monoclinic titanium tritelluride (TiTe₃) (space group P2₁/m, no. 11), (101) facet by r2SCAN+rVV10 → work function 4.65 eV
orthorhombic Au₂CuO₄ (space group Cmmm, no. 65) by r2SCAN meta-GGA → calculated density 8.66 g/cm^3, cohesive energy E_c 3.42 eV per atom
HoTi2Al (space group P-1), no spin by r2SCAN meta-GGA → volume 20.3 Å³/atom
monoclinic iron trifluoride (FeF₃) (space group C2, no. 5) by r2SCAN+U → total magnetic moment per atom 0.00 μB per atom
monoclinic Nb₂ScZnN₅ (space group Cm, no. 8) by r2SCAN meta-GGA → heat of formation -1.08 eV per atom
rhombohedral Cr₃SrSi (space group R3̄m, no. 166) by r2SCAN meta-GGA → total magnetic moment per atom 0.00 μB per atom
tetragonal Ni₅TiGe (space group I4mm, no. 107) by r2SCAN meta-GGA → volume 11.5 Å³/atom
HfMo2Mn (space group P3m1) by r2SCAN meta-GGA → largest atomic magnetic moment 3.97 Bohr magnetons, spontaneous magnetization 0.21 T, absolute value of the spin polarization at E_F 5 %, FM stabilisation energy against the most favourable competing order -99 meV per magnetic atom
tetragonal Al₂Cu₂NiMn (space group P4/mmm, no. 123) by r2SCAN meta-GGA → theoretical E_gap 0.00 eV
tetragonal FeCuKO₂F₂ (space group P4/nmm, no. 129) by r2SCAN+U → heat of formation -1.90 eV per atom
triclinic Pd₂NiO₅ (space group P1̄, no. 2) by r2SCAN+U → largest atomic magnetic moment 1.65 Bohr magnetons, spontaneous magnetization 0.00 T, FM stabilisation energy against the most favourable competing order -6 meV per magnetic atom
LiZrCo4 (space group F-43m) by r2SCAN meta-GGA → volume 13.0 Å³/atom
antiperovskite InMn₃N (space group Pm3̄m, no. 221) by r2SCAN meta-GGA → largest atomic magnetic moment 3.29 Bohr magnetons, spontaneous magnetization 0.59 T, absolute value of the spin polarization at E_F 12 %, FM stabilisation energy against the most favourable competing order -99 meV per magnetic atom [lab value: saturation moment per atom 0.618 μB (perovskite, ferromagnetic, per Mn atom)]
monoclinic AuYBaSe₃ (space group C2/m, no. 12) by the RPA on the volume (on r2SCAN's orbitals) → equilibrium volume V_0 within the random phase approximation (RPA) 29.81 Å³/atom
monoclinic IrPtBr₇ (space group C2/c, no. 15) by r2SCAN+rVV10 → total magnetic moment per atom 0.00 μB per atom
hexagonal AlFe₃Ti₂(101̄2) slab (space group P6₃/mmc, no. 194) by r2SCAN meta-GGA → work function 3.80 eV
tetragonal NiB₃ (space group I4/mmm, no. 139) by r2SCAN meta-GGA → volume 7.3 Å³/atom
rock-salt magnesium selenide by r2SCAN+rVV10 → incompressibility 68 GPa [lab value: bulk modulus 62.8 GPa (powder, energy-dispersive X-ray diffraction under pressure)]
rhombohedral AgCuC (space group R3, no. 146) by r2SCAN meta-GGA → calculated density 7.64 g/cm^3, E_hull (compound itself excluded from the hull) 89 meV atom⁻¹, cohesive energy E_c 4.70 eV per atom, density of states at the Fermi energy 0.19 per eV per atom
tetragonal MnCr₂As₂ (space group P4/nmm, no. 129) by r2SCAN+rVV10 → theoretical E_gap 0.00 eV
YTaN (space group Pmmn) by r2SCAN meta-GGA → total magnetic moment per atom 0.00 μB per atom
monoclinic Pt₃Ru₂V₅ (space group P2/m, no. 10) by r2SCAN meta-GGA → total magnetic moment per atom 0.00 μB per atom
orthorhombic InGe₃N₅ (space group Pna2₁, no. 33) by r2SCAN meta-GGA → theoretical E_gap 1.88 eV
rhombohedral ReIn₆O₁₂(213̄1) slab (space group R3̄, no. 148) by r2SCAN meta-GGA → surface energy per unit area 0.92 J/m2